Simulation summary

| formula | space group | case | theory | remark | result | experiment |
|---|---|---|---|---|---|---|
| AlIn2N3 | P-3m1 | tin at the indium position (site 1 of 2), doped with 6.25% tin | DFT (LDA) | - | theoretical widest gap near the Fermi level 0.390 eV; theoretical gap between filled and empty levels 0.000 eV | - |
| Al6MoTi | C2/m | neutral nitrogen interstitial defect, 24-atom cell, chemical potentials of the pure elements | AM05 | doubtful: it includes the strain energy of another functional's geometry | defect formation energy 0.16 eV | - |
| Al9Nb2Ti | C2/m | neutral missing niobium atom, 36-atom cell, chemical potentials of the pure elements | AM05 | doubtful: it includes the strain energy of another functional's geometry | defect formation energy 2.81 eV | - |
| BaRh2AsP | I4mm | (100) surface, 7.9 Å film | DFT-PBEsol | - | density of states within about 0.2 eV of the Fermi level 0.348 states/eV per atom | - |
| β-silicon nitride | - | - | DFT-PBEsol | - | volume 10.6 Å³/atom | volume = 10.39 Å³/atom (150 K, diffraction) |
| yttrium orthoaluminate | R-3c | - | WC | - | theoretical band gap 5.01 eV | - |
| TiSnF8 | Cmmm | - | MS2 | doubtful: it includes the strain energy of another functional's geometry | energy of mixing from SnF4 and TiF4 in the I4/mmm structure 0.797 meV/atom | - |
| Sr3P4 | P1 | neutral missing phosphorus atom (8-fold site), P-rich environment, 28 atoms per supercell | MACE-MPA-0 (machine-learned potential) | - | defect formation energy 1.00 eV | - |